DFT results

[HSE] Hf3Ni (P4/mmm) (remark: without LO-TO splitting): highest phonon wavenumber at q = 0 (without LO–TO splitting) = 144 1/cm
[rVV10] WSeTe (C2/m), (100) biaxial strain, ε = -2% (remark: without LO-TO splitting): highest phonon wavenumber at q = 0 (without LO–TO splitting) = 278 1/cm
[HSE] LaFe2In2B (P4/mmm) (remark: without LO-TO splitting): highest phonon wavenumber at q = 0 (without LO–TO splitting) = 498 1/cm
[GGA-PBEsol] Ge2N2O (Cmc21) (remark: without LO-TO splitting): highest phonon wavenumber at q = 0 (without LO–TO splitting) = 881 1/cm
[GGA-PBEsol] zinc-blende BeS (F-43m) (remark: without LO-TO splitting): highest phonon wavenumber at q = 0 (without LO–TO splitting) = 577 1/cm
[HSE] CoCuSn2 (P-3m1) (remark: without LO-TO splitting): highest phonon wavenumber at q = 0 (without LO–TO splitting) = 248 1/cm
[GGA-PBEsol] Mg2CdSe2Te (Cmc21), -3% uniaxial strain along [100], other dimensions held (remark: without LO-TO splitting): highest phonon wavenumber at q = 0 (without LO–TO splitting) = 298 1/cm
[r²SCAN] MnP-type PtGe, (001) biaxial strain, ε = +1.5% (remark: without LO-TO splitting): highest phonon wavenumber at q = 0 (without LO–TO splitting) = 246 1/cm
[HSE] In4AlP4As (Imm2), (010) biaxial strain, ε = +1.5% (remark: without LO-TO splitting): highest phonon wavenumber at q = 0 (without LO–TO splitting) = 393 1/cm
[r²SCAN] NbCoSi (F-43m) (remark: without LO-TO splitting): highest phonon wavenumber at q = 0 (without LO–TO splitting) = 336 1/cm
[GGA-PBEsol] Rb2Li2TeSe (Imma), -1% uniaxial strain along [001] (remark: without LO-TO splitting): highest phonon wavenumber at q = 0 (without LO–TO splitting) = 340 1/cm
[LDA] CsRbCaI4 (I4mm) (remark: without LO-TO splitting): highest phonon wavenumber at q = 0 (without LO–TO splitting) = 221 1/cm
[GGA-PBEsol] hexagonal MoP, sheared by +1.5% between the [0001] and [11-20] axes (remark: without LO-TO splitting): highest phonon wavenumber at q = 0 (without LO–TO splitting) = 425 1/cm [expt.: unstrained MoP (P-6m2): highest zone-centre phonon = 409 cm⁻¹ (single crystal, Raman at room temperature)]
[GGA-PBEsol] In3GaAlAs5 (R3m) (remark: without LO-TO splitting): highest phonon wavenumber at q = 0 (without LO–TO splitting) = 354 1/cm
[r²SCAN] W2SiC (Imm2) (remark: without LO-TO splitting): highest phonon wavenumber at q = 0 (without LO–TO splitting) = 506 1/cm
[PET-MAD-S 1.6 (machine-learned potential)] NaBiSSe (R3m) (remark: without LO-TO splitting): highest phonon wavenumber at q = 0 (without LO–TO splitting) = 225 1/cm